DFT results

With rVV10, we obtain for Mo<sub>3</sub>ZrTe<sub>8</sub> (space group #6) a density of states within about 0.4 eV of the Fermi level of 0.531 states/eV per atom.
With GFN1-xTB (tight binding), we obtain for epsilon-dititanium nitride (space group #136) (+1% (001) biaxial strain, out-of-plane dimension fixed) an energy relative to the unstrained cell of 3.877 meV/atom and a mean in-plane stress, positive in tension of 3.799 GPa.
With rigid-ion Morse (force field), we obtain for titanium orthosilicate (space group #65) (uniaxial [001] strain of +3%) an energy relative to the unstrained cell of 8.397 meV/atom and a uniaxial stress, positive in tension of 9.308 GPa.
With PBEsol, we obtain for Ga2InAlSb4 (space group P3m1) a bulk modulus of 49 GPa.
With AM05, we obtain for Rb2NiTe2 (space group Immm) (-2% uniaxial strain along [010]) a calculated band gap of 0.16 eV.
Calculations on PtCo<sub>3</sub>GeSi<sub>3</sub> (space group #146) with PBE yield a density of 8.998 g/cm³, a mean distance to the nearest neighbour of 2.382 Å, a lattice constant a of 6.463 Å, a lattice constant c of 8.094 Å and a mean distance from the Pt site to its 13 nearest neighbours of 2.661 Å.
With GLLB-SC, we obtain for AlGaO<sub>3</sub> (space group #8) a calculated band gap of 5.56 eV. Experiment gives AlGaO3 (alloy, R-3c) a band gap of 6.45 eV (film, XPS energy-loss onset).
With PBE+D3(BJ), we obtain for W<sub>2</sub>SSe<sub>3</sub> (space group #156) a volume of 19.2 Å³/atom.
With revTPSS, we obtain for Cd<sub>5</sub>S<sub>3</sub>Se<sub>2</sub> (space group #160) a hole mass (harmonic mean over directions) of 0.270 m_e.
Calculations on NiCoFe<sub>2</sub> (space group #166) with MEAM (force field) yield a lowest optical phonon at the zone centre (negative if imaginary) of 98.62 cm⁻¹.
With PBE, we obtain for Mn6IrFeN2 (space group Fm-3m) a volume of 10.5 Å³/atom.
With r2SCAN, we obtain for Mg5ZnS6 (space group C2/m) (-1% uniaxial strain along [100]) an electron effective mass of 0.42 m_e.
With PBEsol, we obtain for a two-dimensional (2D) nanosheet of TiZrHfSe<sub>6</sub> (remark: doubtful: the gap is so narrow that the bands may be crossed or inverted) a calculated smallest direct gap of 0.063 eV.
With PBEsol, we obtain for Al<sub>2</sub>WB<sub>2</sub> (space group #44) (keeping the CrAl<sub>2</sub>B<sub>2</sub> lattice) a mean distance to the nearest neighbour of 1.995 Å and a mean distance from the W site to its 4 nearest neighbours of 2.184 Å.
Calculations on Co<sub>3</sub>Ti<sub>3</sub>Ge<sub>2</sub>Si (space group #174) ((0001)-plane biaxial strain: +2%) with WC yield a density of states within about 0.2 eV of the Fermi level of 0.922 states/eV per atom.
Calculations on α-germanium with PBEsol (remark: without LO-TO splitting) yield a highest zone-center phonon of 285 cm-1. When Ge (Fd-3m) is measured, the highest zone-centre phonon is 300.7 cm⁻¹ (diamond, single crystal, 298 K, Raman scattering).
With r2SCAN, we obtain for BiTh<sub>2</sub>N<sub>2</sub> (space group #139) (at a pressure of 4 GPa) a volume of 22.3 Å³/atom. When BiTh2N2 (I4/mmm) at ambient pressure is measured, the volume is 22.62 Å³/atom (diffraction).
With HSE06@PBE, we obtain for NaLiAs2Se4 (space group Cm) a calculated smallest direct gap of 0.920 eV.
Calculations on Ni<sub>3</sub>Pt<sub>2</sub>Co<sub>3</sub> (space group #115) (+2% (001) biaxial strain, out-of-plane dimension fixed) with EAM (force field) yield an energy relative to the unstrained cell of 11.49 meV/atom and a mean in-plane stress, positive in tension of 7.509 GPa.
Calculations on a two-dimensional (2D) nanosheet of Ti<sub>2</sub>SSe<sub>3</sub> with PBE yield a work function of 5.35 eV.
With PET-OMat-S (machine-learned potential), we obtain for ZnHgS<sub>2</sub> (space group #160) ((0001)-plane biaxial strain: +3%) a lowest optical phonon at the zone centre (negative if imaginary) of 41.25 cm⁻¹.
With SCAN, we obtain for Cd (space group P6/mmm) a calculated band gap of 0.00 eV. Measurements on Cd (P63/mmc) find a band gap of 0 eV (a metal, no gap).
With LDA, we obtain for WNb<sub>3</sub>Se<sub>8</sub> (space group #65) (at a pressure of 6 GPa) a calculated band gap of 0.00 eV.
Calculations on Ga<sub>2</sub>InBAs<sub>4</sub> (space group #156) with MACE-MPA-0 (machine-learned potential) yield a volume of 22.8 Å³/atom.